Simulation summary

When MgFeCr4O8 in #44 is calculated with DFT (PBE), the lattice constant a is 5.971 Å, the lattice constant b is 5.987 Å, the lattice constant c is 8.266 Å, the density is 4.676 g/cm³, the mean distance to the nearest neighbour is 1.986 Å and the shortest distance from Fe to its first shell of neighbours is 1.972 Å.

As measured, unstrained CdTe (F-43m) has a band gap of 1.5 eV (single crystal, 300 K, photoacoustic absorption edge). When sphalerite-type CdTe (+2.4% [001] uniaxial strain) is calculated with B3LYP+D3(BJ), the theoretical band gap is 1.8 eV.

We ran r2SCAN meta-GGA on GePb2O6 in #21 (remark: doubtful: it includes the strain energy of another functional's geometry) and found that its formation energy is -0.9 eV per atom.

When tetragonal KNbO3 (+2.25% (001) biaxial strain) is calculated with MACE-MPA-0 (machine-learned potential), the energy relative to the unstrained cell is 12.03 meV/atom and the mean in-plane stress, positive in tension is 6.258 GPa.

We ran DFT (PBEsol) on Hf4NbN5 in #139 and found that its volume is 11 Å³ per atom.

When ZrMoN2 in R-3m is calculated with DFT (PBEsol) (remark: without LO-TO splitting), the highest zone-center phonon is 552 cm⁻¹.

We ran SCAN on Ta2Nb3N5 in P-6m2 and found that its density of states within about 0.2 eV of the Fermi level is 0.057 states/eV per atom.

We ran SevenNet-l3i5 (machine-learned potential) on Li6SbAsO8 in #3 and found that its formation energy is -1.8 eV per atom.

In experiments on SnTe (halite, Fm-3m) at ambient pressure, the melting point is 1080 K (maximum melting point). When β-SnTe (under 3 GPa pressure) is calculated with DFT (PBEsol), the melting point is 976.7 K.

When RuRhCo2 in P3m1 (+0.75% biaxial strain in the (0001) plane) is calculated with rSCAN, the density of states within about 0.2 eV of the Fermi level is 1.016 states/eV per atom, the mean Fermi velocity is 3.538 10⁵ m/s, the spin polarisation near the Fermi level is -18.80 % and the largest spin moment on one atom is 1.934 μB.

We ran DFT (PBEsol) on Ga4Br7 in R-3m and found that its formation energy is -0.8 eV per atom.

We ran GLLB-SC on YGa2Al3N6 in #156 (under biaxial strain of +3% in the (11-20) plane, other dimensions fixed) and found that its hole mass (harmonic mean over directions) is 0.631 m_e.